Cd2Zn3O5 [Imm2], Ag substituting for Cd, 1 in 6 by GW (G0W0@r2SCAN) → calculated widest gap in the density of states around EF 0.779 eV, calculated occupied-unoccupied gap 0.779 eV; vs expt.: Cd0.4Zn0.6O (alloy, wurtzite, P63mc): optical gap 2.95 eV (direct, electrodeposited polycrystalline film, optical transmission)
In7Te10 [R32], copper on the indium site (CuIn) (site 3 of 3), substituted fraction x = 1/14 by HSE06 → calculated widest gap in the density of states around EF 1.737 eV, calculated occupied-unoccupied gap 1.737 eV
LiF2H [R-3m] by PBEsol0 → calculated widest gap in the density of states around EF 11.36 eV, calculated occupied-unoccupied gap 11.36 eV
Zn2MgO3 [P21/m], cadmium on the zinc site (CdZn) (site 2 of 2), substituted fraction x = 1/8 by evGW0@r2SCAN → calculated widest gap in the density of states around EF 3.755 eV, calculated occupied-unoccupied gap 3.755 eV; vs expt.: Zn2MgO3 (alloy, P63mc): band gap 3.99 eV (film, optical transmission)
TiSc2O5 [Cmc21], manganese on the scandium site (MnSc) (site 1 of 2), substituted fraction x = 1/12 by HSE06 → calculated widest gap in the density of states around EF 3.359 eV, calculated occupied-unoccupied gap 3.359 eV, total magnetic moment per cell 4 μB, largest local spin magnetic moment μ_spin 3.479 μB
monoclinic WNiO4, selenium on the oxygen site (SeO) (next to 1 Ni and 2 W), substituted fraction x = 1/16 by HSE06 (remark: not the ground state) → calculated widest gap in the density of states around EF 2.456 eV, calculated occupied-unoccupied gap 2.456 eV, total magnetic moment per cell 8 μB, largest local spin magnetic moment μ_spin 1.768 μB; vs expt.: undoped WNiO4 (monoclinic wolframite, P2/c): band gap 3.0 eV (powder, 300 K, optical absorption)
Sn2TiS6, 2D sheet by N12-SX → calculated widest gap in the density of states around EF 1.446 eV, calculated occupied-unoccupied gap 1.446 eV
Ga6InP3As4 [P1] by TM → calculated widest gap in the density of states around EF 0.971 eV, calculated occupied-unoccupied gap 0.971 eV
AlLiH4 [I41/a] by HSE06 → calculated widest gap in the density of states around EF 5.041 eV, calculated occupied-unoccupied gap 5.041 eV
Zn3CdTe4 [P1] by HSE06 → calculated widest gap in the density of states around EF 1.917 eV, calculated occupied-unoccupied gap 1.917 eV
VTlCs2Se4 [I-42m] by HISS → calculated widest gap in the density of states around EF 3.007 eV, calculated occupied-unoccupied gap 3.007 eV
Ge3Si [Pmma], lead on the germanium site (PbGe) (site 3 of 3), substituted fraction x = 1/24 by HSE06 → calculated widest gap in the density of states around EF 0.757 eV, calculated occupied-unoccupied gap 0.757 eV
Mg2C3 [C2/m], cadmium on the magnesium site (CdMg), substituted fraction x = 1/24 by HISS (remark: doubtful: the cell isn't fully relaxed) → calculated widest gap in the density of states around EF 2.693 eV, calculated occupied-unoccupied gap 2.693 eV
Cd3Mg2S5 [R-3m] by HSE06 → calculated widest gap in the density of states around EF 2.049 eV, calculated occupied-unoccupied gap 2.049 eV
Ta2ZnO6 [P42/mnm], bismuth on the tantalum site (BiTa), substituted fraction x = 1/8 by RS-DDH → calculated widest gap in the density of states around EF 3.262 eV, calculated occupied-unoccupied gap 3.262 eV; vs expt.: undoped Ta2ZnO6 (Pbcn): band gap 4.36 eV
CdO [I4/m], neutral O vacancy, 24-atom cell by HSE06 → calculated widest gap in the density of states around EF 1.863 eV, calculated occupied-unoccupied gap 1.863 eV; vs expt.: undoped CdO (Fm-3m): optical gap 2.5 eV
Zn4Cd2S5Se [Cm], neutral missing cadmium atom (VCd) (next to 2 S and 2 Se), supercell of 36 atoms by HSE06 → calculated widest gap in the density of states around EF 1.760 eV, calculated occupied-unoccupied gap 1.760 eV
AuHS [Aem2], neutral antisite sulfur on the gold sublattice (SAu), supercell of 48 atoms by TASK (remark: doubtful) → calculated widest gap in the density of states around EF 2.737 eV
Zr3SSe5 [P3m1], neutral interstitial oxygen (O_i), supercell of 36 atoms by HSE06+D3(BJ) → calculated widest gap in the density of states around EF 0.629 eV, calculated occupied-unoccupied gap 0.629 eV
SnSi2 [P2/m], neutral antisite silicon on the tin sublattice (SiSn) (next to 2 Si and 2 Sn), supercell of 24 atoms by HSE06 → calculated widest gap in the density of states around EF 0.581 eV, calculated occupied-unoccupied gap 0.581 eV
gamma-Sr2GeSe4, chlorine on the selenium site (ClSe) (3-fold site), substituted fraction x = 1/16 by HISS → calculated widest gap in the density of states around EF 1.600 eV, calculated occupied-unoccupied gap 1.600 eV, total magnetic moment per cell 1 μB, largest local spin magnetic moment μ_spin 0.256 μB; vs expt.: undoped Sr2GeSe4 (Ama2): band gap 2.0 eV (optical)
Sn2GeSi9 [P1] by HSE06 → calculated widest gap in the density of states around EF 0.741 eV, calculated occupied-unoccupied gap 0.741 eV
delafossite AlAgO2 [R-3m], gallium on the aluminum site (GaAl), substituted fraction x = 1/7 by HSE06 → calculated widest gap in the density of states around EF 2.707 eV, calculated occupied-unoccupied gap 2.707 eV; vs expt.: undoped AlAgO2 (3-layer polytype, R-3m): band gap 3.2 eV (powder, diffuse reflectance)
Zn5Hg2S6Te [R3m] by HSE06 → calculated widest gap in the density of states around EF 0.334 eV, calculated occupied-unoccupied gap 0.334 eV
Al5P4Sb [Cm] by r2SCAN → calculated widest gap in the density of states around EF 0.961 eV, calculated occupied-unoccupied gap 0.961 eV
alpha-GaCuO2 by CAM-B3LYP → calculated widest gap in the density of states around EF 5.895 eV, calculated occupied-unoccupied gap 5.895 eV; vs expt.: band gap 2.55 eV (powder, optical absorption)
scheelite-type MoSrO4 by SOGGA → calculated widest gap in the density of states around EF 3.743 eV, calculated occupied-unoccupied gap 3.743 eV
Si6CGe5 [C222] by optB88-vdW → calculated widest gap in the density of states around EF 0.310 eV, calculated occupied-unoccupied gap 0.310 eV
InScMgS4 [Imma], tellurium on the sulfur site (TeS) (next to 1 In, 1 Mg and 2 Sc), substituted fraction x = 1/16 by DD-RSH-CAM → calculated widest gap in the density of states around EF 1.640 eV, calculated occupied-unoccupied gap 1.640 eV
Zn3Mg4O7 [R3], neutral missing oxygen atom (VO) (site 2 of 3), supercell of 28 atoms by HSE06 → calculated widest gap in the density of states around EF 3.708 eV, calculated occupied-unoccupied gap 3.708 eV
Zn2Hg2Se3Te [P-4m2], neutral interstitial fluorine (F_i), supercell of 32 atoms by HISS → calculated widest gap in the density of states around EF 0.489 eV, largest local spin magnetic moment μ_spin 0.333 μB
BiSb2GaTe6 [P1] by r2SCAN+D3(BJ) → calculated widest gap in the density of states around EF 0.452 eV, calculated occupied-unoccupied gap 0.452 eV